ZnSnN2 (zinc tin nitride) [R3m] (under biaxial strain of +2% in the (0001) plane) was studied in HSE06 hybrid DFT, where its calculated VBM–CBM gap equals 0.00 eV.
Within DFT (PBEsol), rock-salt CsF (under biaxial strain of +3% in the (001) plane) (remark: without LO-TO splitting) is found to have a highest optical phonon frequency at Γ of 139 cm⁻¹. In experiments on CsF (Fm-3m), the highest zone-centre phonon is 127 cm⁻¹ (film, far-infrared transmission).
Within BLYP, ordered Mg0.25Hg0.5Zn0.25O [Pmmm] is found to have a DOS within ~0.2 eV of E_F of 0.131 states/eV per atom.
alpha-WO3 [P4/nmm] was studied in PET-OMat-S (machine-learned potential) (remark: doubtful), where its relative energy vs. the P-421m polymorph equals -0.29 meV per atom.
AlIn3AsSb3 [R3m] was studied in PET-OMat-S+D3(BJ) (machine-learned potential), where its polycrystalline shear modulus in the Voigt-Reuss-Hill approximation equals 21.80 GPa, its Young's modulus E in the Hill approximation equals 56.74 GPa, its C11 equals 82.32 GPa, its C12 equals 32.44 GPa, its C13 equals 27.64 GPa and its C33 equals 87.91 GPa.
InSbSe2Te [R3m] (+2% biaxial strain in the (0001) plane) was studied in MACE-MPA-0+D3(BJ) (machine-learned potential), where its average volume per atom equals 27.7 Å³ per atom.
orthorhombic BaTiO3 (under biaxial strain of +3% in the (001) plane) was studied in DFT (PBEsol), where its strain energy E_s equals 22.20 meV per atom and its average in-plane stress (tensile positive) equals 8.948 GPa.
cubic perovskite KNbO3 was studied in r2SCAN meta-GGA, where its calculated VBM–CBM gap equals 1.93 eV.
Within RPBE, MgCo2O3 (magnesium cobalt oxide) [P3m1] (remark: not the ground state) is found to have a calculated VBM–CBM gap of 0.00 eV.
NbSSe [P-6m2] was studied in DFT-LDA, where its DOS within ~0.2 eV of E_F equals 0.902 states/eV per atom.
Within DFT (PBE), ordered Hg0.125Zn0.875Se0.125Te0.875 [Pm] (ε_[001] = -1%, uniaxial) is found to have an electron effective mass of 0.07 m0.
calcite-type FeBO3 was studied in r2SCAN meta-GGA (remark: not the ground state), where its cell parameter a equals 4.645 Å, its unit-cell parameter c equals 14.48 Å, its crystal density equals 4.221 g/cm3, its ⟨d_NN⟩ equals 1.510 Å, its smallest first-neighbour distance of oxygen equals 1.379 Å and its longest O–neighbour distance in the first coordination sphere equals 1.379 Å. In the lab, it shows a = 4.628, c = 14.488 Å (calcite type, 298 K, X-ray powder diffraction) and a density of 4.28 g/cm³ (trigonal, 298 K, X-ray density).
NbMoN2 (niobium molybdenum nitride) [P-3m1] was studied in r2SCAN meta-GGA, where its average volume per atom equals 10.4 Å³ per atom.
Within HSE06@PBE, Zr2SnPtS8 (zirconium tin platinum sulfide) [C2/m] is found to have a calculated VBM–CBM gap of 1.32 eV.
Within HSE06 hybrid DFT, ScGe2SbTe5 [P3m1] is found to have a calculated VBM–CBM gap of 0.65 eV.
ordered AlAs0.5Sb0.5 [R3m] (under biaxial strain of -1.5% in the (0001) plane) was studied in DFT-LDA, where its softest optical mode frequency at q = 0 (negative if unstable) equals 55.12 cm⁻¹.
Within DFT (PBEsol), ordered LuIn0.5Ga0.5O3 [P-3m1] is found to have a softest optical mode frequency at q = 0 (negative if unstable) of -65.83 cm⁻¹.
Within r2SCAN meta-GGA, ordered Mg0.2Zn0.8O [P3m1] (ordered P3m1 structure with 10% unlike-atom pairs) is found to have a total energy with respect to the P3m1 configuration with 20% unlike-atom pairs of 1.129 meV per atom.
Within DFT (PBE), Au2BiSbS4 [Cc] (ε_[001] = +1%, uniaxial) is found to have a directionally averaged hole effective mass (harmonic mean) of 0.671 m0, a strain energy E_s of 0.024 meV per atom and a uniaxial tensile stress (negative in compression) of 0.027 GPa.
Within PET-OMat-S (machine-learned potential), YIn2N3 (yttrium indium nitride) [P-3m1] is found to have an average volume per atom of 13.6 Å³ per atom.
ordered Cd0.25Zn0.75Te [P3m1] (ε_[0001] = +1%, uniaxial) was studied in SevenNet-l3i5 (machine-learned potential), where its strain energy E_s equals 0.681 meV per atom and its uniaxial tensile stress (negative in compression) equals 0.694 GPa.
ScInSi2O7 [C2] was studied in optB88-vdW, where its calculated lowest direct band-gap energy E_dir equals 3.664 eV.
LuPb2NbO6 (lutetium lead niobium oxide) [P4/mmm] was studied in r2SCAN meta-GGA, where its cell parameter a equals 4.166 Å, its unit-cell parameter c equals 8.268 Å, its crystal density equals 9.005 g/cm3 and its ⟨d_NN⟩ equals 2.178 Å.
Within DFT (PBE), intermetallic IrCo2 [P3m1] (under biaxial strain of -3% in the (0001) plane, other dimensions fixed) is found to have a net magnetization of 0.00 Bohr magnetons per atom.
fluorite-type PtAl2 (under biaxial strain of +2% in the (001) plane, other dimensions fixed) was studied in DFT (PBEsol) (remark: without LO-TO splitting), where its highest optical phonon frequency at Γ equals 288 cm⁻¹.
Ga [Cmce] was studied in PET-OMat-S (machine-learned potential), where its relative energy vs. the I-43d polymorph equals -29.80 meV per atom.
Within HSE06 hybrid DFT, Sc2LaAlO6 [R3] (at 12 GPa) is found to have a calculated VBM–CBM gap of 5.91 eV.
ordered In0.4Ga0.6P0.4As0.6 [Imm2] was studied in DFT (PBEsol), where its average volume per atom equals 23.7 Å³ per atom.
K2SnCl6 [Fm-3m] (at 1 GPa) was studied in HSE06 hybrid DFT, where its calculated VBM–CBM gap equals 3.65 eV.
Sr2HfSnO6 (strontium hafnium tin oxide) [Fm-3m] was studied in DFT (PBE), where its calculated VBM–CBM gap equals 3.79 eV.
Pb2LaNbO6 (lead lanthanum niobium oxide) [Pmm2] (ε_[001] = -3%, uniaxial) was studied in DFT (PBE), where its calculated lowest direct band-gap energy E_dir equals 2.129 eV.
Within DFT-LDA, dhcp La [P63/mmc] (started as P63/mmc) is found to have a calculated VBM–CBM gap of 0.00 eV. Measurements on it find a band gap of 0 eV (a metal, no gap).